hybrid DFT (HSE06) gives I-AuBr [I41/amd] a calculated widest gap near the Fermi level of 2.482 eV and a calculated gap between filled and empty levels of 2.482 eV.

DFT (LDA) gives Sn₄Si₃GeO₁₆ [Imm2, orthorhombic] a calculated widest gap near the Fermi level of 1.468 eV and a calculated gap between filled and empty levels of 1.468 eV.

DFT-PBEsol predicts that Si_Ge⁰ (next to 1 Ge and 3 Si) in SiGe [P2₁/m, monoclinic] (64-atom supercell under +2% (001) biaxial strain ({110} of the parent cubic lattice)) has a calculated widest gap near the Fermi level of 0.291 eV and a calculated gap between filled and empty levels of 0.291 eV. In the lab, Si0.5Ge0.5 (alloy, amorphous) shows an optical gap of 1.43 eV (film, hydrogenated a-Si,Ge:H, about 50 at.% Ge, magnetron sputtered, Tauc plot).

PBEsol+D3(BJ) predicts that Zn_Ga in GaAl₅N₆ [P3m1, trigonal] (1 of 4 replaced) has a calculated widest gap near the Fermi level of 3.329 eV and a calculated gap between filled and empty levels of 0.000 eV.

DFT-PBEsol gives Tl₃VSe₄ [I4̄3m, cubic] a calculated widest gap near the Fermi level of 1.508 eV and a calculated gap between filled and empty levels of 1.508 eV.

DFT-PBEsol gives wurtzite aluminum arsenide [P6₃mc, hexagonal] a calculated widest gap near the Fermi level of 1.661 eV and a calculated gap between filled and empty levels of 1.661 eV. In the lab, AlAs (zinc blende, F-43m) shows a band gap of 2.15 eV (300 K, indirect).

HSE03 gives SiGe₅N₈ [Pm, monoclinic] a calculated widest gap near the Fermi level of 3.846 eV and a calculated gap between filled and empty levels of 3.846 eV.

HSE06@PBE gives GeSiN₂O [Cc, monoclinic] a calculated widest gap near the Fermi level of 5.248 eV and a calculated gap between filled and empty levels of 5.248 eV.

DFT (LDA) predicts that ScInN₂ [R3̄m, rhombohedral] has a calculated widest gap near the Fermi level of 1.783 eV and a calculated gap between filled and empty levels of 1.783 eV.

HSEsol predicts that N substituting for O (site 1 of 3) in Ta2O5 [Cmmm] (1 in 20) (remark: doubtful) has a calculated widest gap near the Fermi level of 2.099 eV. Measurements on undoped Ta2O5 (phase not stated) find a band gap of 4.0 eV.

HSE06@PBE gives Zn_Mg⁰ (site 1 of 3) in Mg₅ZnO₆ [C2/m, monoclinic] (24 atoms per supercell) a calculated widest gap near the Fermi level of 5.008 eV and a calculated gap between filled and empty levels of 5.008 eV.

HSE06@PBE gives CdZn₃O₄ [P3m1, trigonal] a calculated widest gap near the Fermi level of 1.753 eV and a calculated gap between filled and empty levels of 1.753 eV. Experiment gives CdZn3O4 (alloy, P63mc) a band gap of 2.46 eV (film, near-band-edge luminescence).

r²SCAN0 predicts that ZrTiS₄ [P3̄m1, trigonal] has a calculated widest gap near the Fermi level of 1.657 eV and a calculated gap between filled and empty levels of 1.657 eV.

HSE06@PBE predicts that Ga_Al (next to 1 As and 3 Sb) in Al₂AsSb [R3m, rhombohedral] (1 of 14 replaced) has a calculated widest gap near the Fermi level of 1.061 eV and a calculated gap between filled and empty levels of 1.061 eV.

hybrid DFT (HSE06) predicts that Pb_Bi in bismuth selenoiodide (BiSeI) [Pnma, orthorhombic] (1 of 8 replaced) has a calculated widest gap near the Fermi level of 1.760 eV, a calculated gap between filled and empty levels of 0.332 eV, a net spin moment of the cell of 0.997 μB and a largest spin moment on one atom of 0.155 μB. As measured, undoped BiSeI (Pnma) has an optical gap of 1.3 eV (light polarised E parallel to c).

DFT (r2SCAN) predicts that C_N (4-fold site) in LiGe₂N₃ [Cmc2₁, orthorhombic] (1 of 18 replaced) has a calculated widest gap near the Fermi level of 1.311 eV and a calculated gap between filled and empty levels of 1.297 eV. Experiment gives undoped LiGe2N3 (Cmc21) a band gap of 4.16 eV.

HSE06@PBE gives Cl_Li⁰ in LiAgCl₂ [P3m1, trigonal] (36 atoms per supercell) a calculated widest gap near the Fermi level of 2.838 eV and a calculated gap between filled and empty levels of 1.009 eV.

DFT (LDA) gives V_In⁰ (site 2 of 3) in In₃AlO₆ [R3, rhombohedral] (40 atoms per supercell) a calculated widest gap near the Fermi level of 1.773 eV and a calculated gap between filled and empty levels of 0.000 eV.

DFT (r2SCAN) predicts that P_As (site 2 of 5) in In₃Al₂As₅ [Cm, monoclinic] (1 of 15 replaced) has a calculated widest gap near the Fermi level of 1.007 eV and a calculated gap between filled and empty levels of 1.007 eV.

DFT-PBEsol gives V_Sb⁰ (site 2 of 2) in Bi₂Sb₂Te₅Se [P1, triclinic] (30 atoms per supercell) a calculated widest gap near the Fermi level of 0.402 eV and a calculated gap between filled and empty levels of 0.000 eV.

hybrid DFT (HSE06) predicts that Bi₄S₃Te₃ [P1̄, triclinic] has a calculated widest gap near the Fermi level of 0.579 eV and a calculated gap between filled and empty levels of 0.579 eV. Experimentally, Bi2Te1.5S1.5 (alloy, R-3m) has a band gap of 0.2 eV (ARPES at 10-80 K).

r²SCAN+rVV10 gives Sn_Ge in GeC₇ [P4̄3m, cubic] (1 of 8 replaced) a calculated widest gap near the Fermi level of 2.408 eV and a calculated gap between filled and empty levels of 2.408 eV.

vdW-DF-cx gives Pb_Ag in tetragonal silver indium sulfide (1 of 8 replaced) a calculated widest gap near the Fermi level of 0.588 eV and a calculated gap between filled and empty levels of 0.000 eV. Experimentally, undoped AgInS2 (chalcopyrite, I-42d) has a band gap of 1.9 eV (298 K, low-temperature form).

r²SCAN+D3(BJ)-ATM predicts that C_N (3-fold site) in Sr₆GaN₅ [P6₃/mcm, hexagonal] (1 of 10 replaced) (remark: doubtful) has a calculated widest gap near the Fermi level of 0.614 eV.

optB88-vdW gives V substituting for Mo (site 3 of 3) in WMo3S4Se4 [Cm] (16.7% V) a calculated widest gap near the Fermi level of 0.639 eV and a calculated gap between filled and empty levels of 0.000 eV.

r²SCAN+D3(BJ)-ATM gives CsRbIn₂Te₄ [C2, monoclinic] a calculated widest gap near the Fermi level of 1.835 eV and a calculated gap between filled and empty levels of 1.835 eV.

optB88-vdW gives germanium nitride (Ge₃N₄) [I4̄3d, cubic] a calculated widest gap near the Fermi level of 1.547 eV and a calculated gap between filled and empty levels of 1.547 eV.

PBE0 predicts that Al_Si (site 3 of 4) in GeSi₂C₃ [P3m1, trigonal] (25% Al doping) has a calculated widest gap near the Fermi level of 1.837 eV and a calculated gap between filled and empty levels of 0.000 eV.

hybrid DFT (HSE06) predicts that In₂CS [P3m1, trigonal] ((0001) biaxial strain ε∥ = +1%, ordered-cell indexing) has a calculated widest gap near the Fermi level of 0.465 eV and a calculated gap between filled and empty levels of 0.465 eV.

hybrid DFT (HSE06) predicts that V_Zn⁰ in K₄ZnP₂ [R3̄m, rhombohedral] (28 atoms per supercell) (remark: doubtful: the run may have ended in a false, metastable or unconverged electronic or spin state) has a calculated widest gap near the Fermi level of 1.103 eV, a calculated gap between filled and empty levels of 1.103 eV, a net spin moment of the cell of 2 μB and a largest spin moment on one atom of 0.352 μB.

HSE03 gives Pb_In in InGaPAs [P3m1, trigonal] (1 of 9 replaced) (remark: doubtful: the step to a band edge, which was taken from another method's bands, may not hold here) a calculated widest gap near the Fermi level of 0.595 eV and a calculated gap between filled and empty levels of 0.000 eV.

HSE06@PBE predicts that V_S⁰ (next to 2 Mg and 2 Zn) in MgCdZn₂S₄ [Amm2, orthorhombic] (32 atoms per supercell) has a calculated widest gap near the Fermi level of 2.550 eV and a calculated gap between filled and empty levels of 2.550 eV.